Calculated properties

Q: What does WC give for cubic perovskite CaHfO3 (Pm-3m) (under an applied pressure of 2 GPa)?
A: The average electron effective mass is 0.49 m_e.

Q: What does r2SCAN give for MoWO6 (Amm2) (+1.6% biaxial strain in the (001) plane, other dimensions held)?
A: The average electron effective mass is 0.45 m_e.

Q: What does PBE give for ZrTiGe2 (Amm2) (uniaxial strain ∥ [100]: +1.5%)?
A: The cell volume per atom is 18 A^3/atom.

Q: What does PBEsol give for TiAl3O6 (R3)?
A: The density of states N(E) averaged over approximately E_F ± 0.2 eV is 0.482 states/eV per atom, the DOS spin polarization near E_F is 100 % and the largest single-site spin moment (m_max) is 0.770 μB.

Q: What does PBEsol give for BaCaZr2O6 (Imm2)?
A: The density is 5.473 g/cm3, the nearest-neighbor distance averaged over all atoms is 2.169 Å, the lattice parameter a is 5.852 Å, the length of lattice vector b is 8.144 Å, the c-axis length is 5.804 Å and the mean Zr-site bond distance (CN = 6) is 2.099 Å.

Q: What does PBEsol give for α-Si3N4 (uniaxial strain ∥ [1-100]: -3%)?
A: The cell volume per atom is 10 A^3/atom.
As measured, unstrained Si3N4 (P31c) has a volume of 10.49 Å³/atom (diffraction).

Task: estimate the PBEsol result for Sn2CGe (P63mc) (under biaxial strain of -1% in the (0001) plane).
Answer: ε_⊥ (normal to the (0001) plane) 0.553 %

Task: estimate the PBEsol result for KNaSbNbO6 (F-43m) ((110)-plane biaxial strain: +3%, cell clamped out of plane) (remark: doubtful).
Answer: hole eff. mass (directional harmonic avg.) 1.505 m_e

Task: estimate the PET-OMAD-S (machine-learned potential) result for HfO2 (P42/nmc) (under biaxial strain of +1.5% in the (001) plane).
Answer: strain energy 8.418 meV/atom and average in-plane stress (σ_xx + σ_yy)/2 (tensile > 0) 8.155 GPa

Task: estimate the PBE result for BaNb2Bi2O11 (R-3m).
Answer: density 5.278 g/cm3, nearest-neighbor distance averaged over all atoms 2.036 Å, lattice parameter a 5.897 Å, c-axis length 28.74 Å and mean Bi-site bond distance (CN = 4) 2.007 Å

Task: estimate the PBEsol result for Nb2Ta3C5 (R3m).
Answer: density of states N(E) averaged over approximately E_F ± 0.2 eV 0.439 states/eV per atom

Q: What does vdW-DF-C09 give for Mo3Co (P4/mmm)?
A: The magnetic moment is 0.4 μB/atom.

Q: What does GFN1-xTB (tight binding) give for alpha-Sn (under an applied pressure of 0.5 GPa)?
A: The relative enthalpy ΔH vs. the Pm-3m polymorph is 481.0 meV/atom.

Q: What does MACE-MPA-0 (machine-learned potential) give for L10 CoPt?
A: The arithmetic mean of the Voigt and Reuss shear moduli is 111.9 GPa, the Young's modulus (Voigt–Reuss–Hill average) is 290.0 GPa, the C11 is 439.6 GPa, the C12 is 111.0 GPa, the C13 is 183.7 GPa and the C33 is 307.8 GPa.
In experiments on CoPt (phase not stated), the Young's modulus is 196.13 GPa (tempered after quenching, partly ordered).

Task: estimate the Stillinger-Weber (force field) result for Cd2ZnSe3 (P3m1).
Answer: cell volume per atom 26 A^3/atom

Q: What does PBEsol+U give for NaY2FeO6 (R-3) (uniaxial strain ∥ [0001]: -1.5%)?
A: The magnetic moment is 0.3 μB/atom.

Task: estimate the PBEsol result for Cu6Ir3Pt (P-6m2) (at 2 GPa).
Answer: ΔV/V_0 -0.860 %

Task: estimate the PBEsol result for GeTiO4 (Cmmm) (remark: doubtful).
Answer: static relative permittivity 65

Q: What does PBEsol give for Au6CdZrSe6 (R3) (under biaxial strain of +1.5% in the (0001) plane)?
A: The lattice parameter a is 7.820 Å, the density is 8.954 g/cm3, the nearest-neighbor distance averaged over all atoms is 2.521 Å, the minimum first-shell distance around Cd is 2.631 Å and the distance from cadmium to the furthest atom in its first coordination sphere is 2.631 Å.

Q: What does PBE+D3(BJ) give for 1T-HfS2 (P-3m1) (under biaxial strain of -1% in the (0001) plane)?
A: The calculated smallest direct gap is 1.756 eV.

Q: What does SevenNet-l3i5 (machine-learned potential) give for NaSb (P21/c)?
A: The cell volume per atom is 31 A^3/atom.
In experiments on it, the volume is 29.80 Å³/atom (diffraction).

Task: estimate the PBEsol result for GaAl3AsSb3 (Cm).
Answer: formation energy from the elements -0.2 eV/atom

Task: estimate the PBEsol result for coesite (SiO2) ((001)-plane biaxial strain: -4.5%, cell clamped out of plane).
Answer: nearest-neighbor distance averaged over all atoms 1.599 Å, minimum first-shell distance around O 1.572 Å and distance from oxygen to the furthest atom in its first coordination sphere 1.618 Å

Task: estimate the PBEsol result for MnRu2Al (I4/mmm) (under biaxial strain of -1% in the (001) plane).
Answer: cell volume per atom 13 A^3/atom

Q: What does r2SCAN give for WSiC2 (P3m1) (P3m1 site ordering, fraction of unlike pairs = 38%)?
A: The formation energy from the elements is 0.2 eV/atom.

Q: What does GW (G0W0@PBE) give for KNbO3 (Amm2)?
A: The calculated smallest direct gap is 4.066 eV.

Q: What does PBE give for ZrNbO4 (P4/mmm) ([001] axis strained by +2.4%, remaining dimensions unchanged)?
A: The nearest-neighbor distance averaged over all atoms is 2.198 Å, the minimum first-shell distance around O is 2.193 Å and the distance from oxygen to the furthest atom in its first coordination sphere is 2.625 Å.

Q: What does PBE give for In2PAs (P-4m2) (remark: doubtful)?
A: The arithmetic mean of the Voigt and Reuss shear moduli is 26.52 GPa, the Young's modulus (Voigt–Reuss–Hill average) is 68.29 GPa, the C11 is 94.00 GPa, the C12 is 25.13 GPa, the C13 is 41.59 GPa and the C33 is 77.74 GPa.

Q: What does LDA give for MgCdSe2 (R3m) (on the lattice of MgZnSe2) (remark: without LO-TO splitting)?
A: The highest-frequency Γ mode without LO–TO splitting is 345 cm⁻¹.

Q: What does LAK give for BaHg2As2 (I4/mmm)?
A: The density of states N(E) averaged over approximately E_F ± 0.2 eV is 0.303 states/eV per atom.

Q: What does MACE-MPA-0 (machine-learned potential) give for ScBiO2Te (I4mm)?
A: The cell volume per atom is 19 A^3/atom.

Task: estimate the PBEsol result for MnCo (Pm-3m).
Answer: lattice parameter a 2.809 Å, density 8.531 g/cm3, nearest-neighbor distance averaged over all atoms 2.433 Å, minimum first-shell distance around Mn 2.433 Å and distance from manganese to the furthest atom in its first coordination sphere 2.433 Å